First-principles data

compound	symmetry	system	theory	remark	result	observed
Cu2SiSe3	Cc	+2.25% biaxial strain in the (010) plane, other dimensions held	B3LYP	-	computed band gap 1.53 eV	-
Fe2ClI5	Amm2	-	DFT (LDA)	-	net magnetic moment 0.97 μB per atom	-
corundum-type indium(III) oxide	-	-1.5% uniaxial strain along [1-100]	DFT (PBEsol)	-	volume 12.7 Å³ per atom	unstrained In2O3 (R-3c): volume = 12.61 Å³/atom (diffraction)
CaCd2P2	P-3m1	+2% biaxial strain in the (0001) plane	PBE0@PBE	-	computed band gap 1.93 eV	unstrained CaCd2P2 (P-3m1): band gap = 1.58 eV (powder, photoluminescence)
Sb4TeSe3Cl4	P3m1	-2.4% biaxial strain in the (0001) plane, other dimensions held	DD-RSH-CAM	doubtful: the k-points may have missed a band edge, or a crossing of bands	computed band gap 1.77 eV	-
Na4CdAs2	R-3m	+2.4% biaxial strain in the (0001) plane, other dimensions held	DD-RSH-CAM	-	computed band gap 1.31 eV	-
WZn7	Fm-3m	-	PET-OMAD-S (machine-learned potential)	-	formation energy 0.04 eV per atom	-
Sr2RuAuZn6	C2/m	-	WC	-	computed band gap 0.00 eV	-
C12H24MnN6O2S4	P2_1/c	-	PBEsol+SOC	-	net magnetic moment 0.10 μB per atom	-
K2NbRuO6	Fm-3m	-	DFT (PBEsol)	-	density of states within about 0.2 eV of the Fermi level 0.516 states/eV per atom; shear modulus (Hill average) 117.8 GPa; Young's modulus (Hill average) 293.5 GPa; elastic constant C11 414.6 GPa; elastic constant C12 81.28 GPa; elastic constant C44 93.12 GPa	-
ordered CGe0.5Si0.5	R3m	-	BEEF-vdW	-	computed band gap 0.00 eV	-
RbYIn2I6	R3	-	DFT (r2SCAN)	doubtful	mean electron effective mass 1.82 electron masses	-
CoNiCu9Al	P3m1	-	PET-OMat-S (machine-learned potential)	-	lowest optical phonon at the zone centre (negative if imaginary) 65.74 cm⁻¹	-
CoCu3Sn4	P-3m1	-	BLYP	-	density of states within about 0.2 eV of the Fermi level 0.418 states/eV per atom	-
TiPd3	I4/mmm	-	AM05	-	density of states within about 0.2 eV of the Fermi level 0.544 states/eV per atom; mean Fermi velocity 3.449 10⁵ m/s	-
Bi2InS4I	C2/m	-1.5% biaxial strain in the (001) plane	PET-MAD-S 1.6 (machine-learned potential)	-	energy relative to the unstrained cell 3.088 meV/atom; mean in-plane stress, positive in tension -1.228 GPa	-
ZnSnS	P2_1/m	-	DFT (PBEsol)	-	formation energy -0.17 eV per atom	-
Cu7Ag	P-6m2	+0.75% biaxial strain in the (10-10) plane	MACE-MPA-0 (machine-learned potential)	-	volume 13.0 Å³ per atom	-
Sc2MnCuAl4	Amm2	-	DFT (r2SCAN)	-	density of states within about 0.2 eV of the Fermi level 0.502 states/eV per atom; spin polarisation near the Fermi level -37.39 %; largest spin moment on one atom 2.836 μB	-
Ti5Ru3	Im-3m	-	PET-OMat-S (machine-learned potential)	-	bulk modulus 170 GPa	-
BaTiP2	R-3m	-	OFR2	-	formation energy -1.05 eV per atom	-
SnCu2SbBi2	Cm	-	BEEF-vdW	-	computed band gap 0.00 eV	-
TiMo3Se6Te2	Imm2	at 4 GPa	r2SCAN+D3(BJ)	-	longest distance from Ti to its first shell of neighbours 2.560 Å; change in volume -7.287 %	-
CH4P2O	P-42_1m	at 3 GPa	vdW-DF3-opt1	-	hole mass (harmonic mean over directions) 1.041 m_e	-